Simulation summary

Q: What does r2SCAN give for Sc6Ta3C6S2Br (space group P-3m1)?
A: The V/N is 14 Å³ per atom.

Q: What does r2SCAN give for LiN3 (space group C2/m)?
A: The V/N is 11 Å³ per atom.

Q: What does optB86b-vdW give for As2S6Sr3 (space group R3c)?
A: The V/N is 25 Å³ per atom.

Q: What does HSE06 give for Cu2O11Ta4 (space group C222_1)?
A: The V/N is 12 Å³ per atom.

Task: estimate the r2SCAN+rVV10 result for Ag5AuBiCs12Se2Ta5Te22 (space group C2).
Answer: V/N 40 Å³ per atom

Task: estimate the r2SCAN result for O16Si5Zn6 (space group I-43m).
Answer: V/N 13 Å³ per atom

Q: What does r2SCAN+rVV10 give for HgS2Se6 (space group C2)?
A: The V/N is 25 Å³ per atom.

Task: estimate the r2SCAN result for ZnGe8N10 (space group R-3).
Answer: V/N 14 Å³ per atom

Task: estimate the r2SCAN result for F6OPb2Ti (space group C2/m).
Answer: V/N 15 Å³ per atom

Task: estimate the r2SCAN result for Bi4Mo12RbW30 (space group P4/mmm).
Answer: V/N 18 Å³ per atom

Task: estimate the HSEsol result for ordered LiGa0.8Al2.2O2N2 (space group Pmc2_1).
Answer: V/N 10 Å³ per atom

Q: What does r2SCAN give for CdInO2 (space group R-3m)?
A: The V/N is 16 Å³ per atom.

As measured, BiInO3 (Pna21) has a volume of 13.99 Å³/atom (diffraction).
Task: estimate the r2SCAN result for BiInO3 (space group Pna21).
Answer: V/N 14 Å³ per atom

Experiment gives O3SrTi (Pm-3m) a volume of 11.91 Å³/atom (diffraction).
Task: estimate the r2SCAN result for O3SrTi (space group Ima2).
Answer: V/N 12 Å³ per atom

Q: What does r2SCAN+rVV10 give for Sn3Se2S (space group Pnma)?
A: The V/N is 26 Å³ per atom.

Task: estimate the r2SCAN+U result for Ba7Bi7O18 (space group R-3).
Answer: V/N 19 Å³ per atom

Q: What does r2SCAN give for LiCu3Zr2O6 (space group P63/mcm)?
A: The V/N is 13 Å³ per atom.

Q: What does r2SCAN give for Cd3Mg2N4Na2Zr8 (space group P-3m1)?
A: The V/N is 19 Å³ per atom.

In experiments on EuO (Fm-3m), the volume is 17.01 Å³/atom (diffraction).
Q: What does r2SCAN give for EuO (space group Fm-3m)?
A: The V/N is 16 Å³ per atom.

Task: estimate the r2SCAN result for LuO9Ta3 (space group P2_1/m).
Answer: V/N 12 Å³ per atom

Q: What does r2SCAN give for C8Hf2O8YZr10 (space group R-3m)?
A: The V/N is 14 Å³ per atom.

Q: What does r2SCAN give for Fe8Ga (space group I4/mmm)?
A: The V/N is 12 Å³ per atom.

Task: estimate the r2SCAN+rVV10 result for As2MgSn (space group Pna2_1).
Answer: V/N 27 Å³ per atom

Task: estimate the HSE06 result for KBa5Po(BO3)3 (space group Iba2).
Answer: V/N 19 Å³ per atom